Computed values

HSE06 run on CaMg2Ir [Cmcm] (remark: doubtful: it includes the strain energy of another functional's geometry) finished: E_form = -0.37 eV atom⁻¹
MACE-MPA-0 (machine-learned potential) run on Hf2FeIr2CoGa2 [P-4m2] finished: lowest q = 0 optical phonon frequency ν_opt (minus sign if imaginary) = 84.88 cm-1
r²SCAN-L run on Mg2NiAg [Fm-3m] finished: near-Fermi-level density of states (DOS, window half-width ≈ 0.2 eV) = 0.439 states/eV per atom, mean Fermi velocity ⟨vF⟩ = 7.770 10⁵ m/s
r2SCAN run on Co2Ga2Ge [P-3m1], -1% biaxial strain in the (0001) plane finished: (0001) out-of-plane strain = 0.659 %
PET-OMat-S (machine-learned potential) run on ordered Sr1.5Ca1.5Zn [P2/m] finished: lowest q = 0 optical phonon frequency ν_opt (minus sign if imaginary) = 52.48 cm-1
r²SCAN+D3(BJ) run on ordered Hf0.5Ti0.5Se2 [Cm] finished: energy relative to the ordered C2/m structure = 0.353 meV per atom
mBEEF run on CaNaAuGeS4 [C2], -4.5% biaxial (010) strain at constant perpendicular cell length finished: electron band mass = 0.56 m₀
PBEsol run on InGaB2As4 [Cm] finished: lowest q = 0 optical phonon frequency ν_opt (minus sign if imaginary) = 38.08 cm-1, absorption edge at α = 10 μm⁻¹ = 1.895 eV, optical reflectance for 589 nm light = 41.49 %, real refractive index (589 nm) = 4.504, extinction coefficient κ (λ = 589 nm) = 0.705, real refractive index (193 nm) = 1.284
vdW-DF run on Ge3Te4 [R-3m], under an applied pressure of 4 GPa finished: calculated band gap = 0.00 eV
r2SCAN run on In4Ga2P5As [P3m1] finished: length of lattice vector a = 4.091 Å, length of lattice vector c = 20.14 Å, crystallographic density Dx = 4.714 g/cc, mean NN distance = 2.476 Å
rev-vdW-DF2 run on C5N4 [R3c] finished: calculated band gap = 5.64 eV
SevenNet-0 (machine-learned potential) run on IrMn2Al3 [P4/mmm] finished: single-crystal elastic constant C44 = 74.88 GPa, VRH Poisson's ratio = 0.360
OFR2 run on AgPtCuAl5 [P4mm] (remark: doubtful: it includes the strain energy of another functional's geometry) finished: E_form = -0.27 eV atom⁻¹
PBEsol run on kesterite Cu2ZnGeS4 [I-4], uniaxially strained by -2% along [110] finished: volume = 18.2 Å³ per atom
HSE06+D3 run on C10H10Br4N2Pt [C2/m], under +1.5% shear between [001] and [010] finished: mean NN distance = 1.346 Å, shortest H–X distance (X in the first shell) = 1.030 Å, largest H–ligand distance in the first coordination shell = 1.082 Å
EAM (force field) run on TaNi4 [I4/m] finished: volume = 11.7 Å³ per atom
HSE12s run on Ta2Nb7 [C2/m], at 2 GPa finished: volume = 17.7 Å³ per atom
r2SCAN run on Sr2NiPd [P63/mmc] finished: E_form = -0.29 eV atom⁻¹
optB86b-vdW run on La2AlSi2 [Immm] finished: E_form = -0.67 eV atom⁻¹
r2SCAN run on Ti2PdNiSi4 [Pm], uniaxially strained by -1.2% along [010] finished: near-Fermi-level density of states (DOS, window half-width ≈ 0.2 eV) = 0.370 states/eV per atom, E_strained − E_unstrained = 0.904 meV per atom, σ_uniaxial (tensile > 0) = -1.515 GPa
PBEsol run on Cs2Te3 [Cmc21] (remark: doubtful) finished: hole effective mass mh* harmonically averaged over directions = 0.556 m₀
QSGW run on GaAlPAs [Pmm2], +2.25% biaxial (100) strain at constant perpendicular cell length finished: calculated band gap = 2.08 eV
MACE-MPA-0 (machine-learned potential) run on cubic perovskite BaFeO3, uniaxially strained by +1.2% along [001] finished: E_strained − E_unstrained = 0.725 meV per atom, σ_uniaxial (tensile > 0) = 1.466 GPa
MACE-MPA-0 (machine-learned potential) run on Pb4N2BrI [R-3m] finished: bulk modulus K = 49 GPa
HSE06 run on ordered Si0.75Ge0.25C [Cm], ordering with Cm symmetry, 42% of pairs unlike finished: volume = 10.7 Å³ per atom
BEEF-vdW run on BaSiN2O8 [C2/m] (remark: doubtful) finished: hole effective mass mh* harmonically averaged over directions = 2.191 m₀
PET-OMat-S (machine-learned potential) run on Rh3CuAl4 [Pmmm] finished: volume = 13.5 Å³ per atom
MS0 run on SbBiTe3 [C2/m] finished: calculated band gap = 0.26 eV
MS-PBEl run on LiFe3C [Pm-3m] finished: E_form = 0.21 eV atom⁻¹
AM05 run on BaSn3S4 [Cmmm] (remark: without LO-TO splitting) finished: highest optical phonon frequency at Γ = 251 cm-1
HLE17 run on RhTeCl [C2/m], under +3.6% shear between [001] and [010] finished: calculated direct gap Eg,dir = 1.218 eV [experiment: unstrained RhTeCl (C2/m): band gap = 0.7 eV (295 K, transmission EELS excitation onset)]
HSE06+D3 run on C6I6 [P21/c], -1.5% isotropic strain within the (001) plane finished: largest I–ligand distance in the first coordination shell = 2.092 Å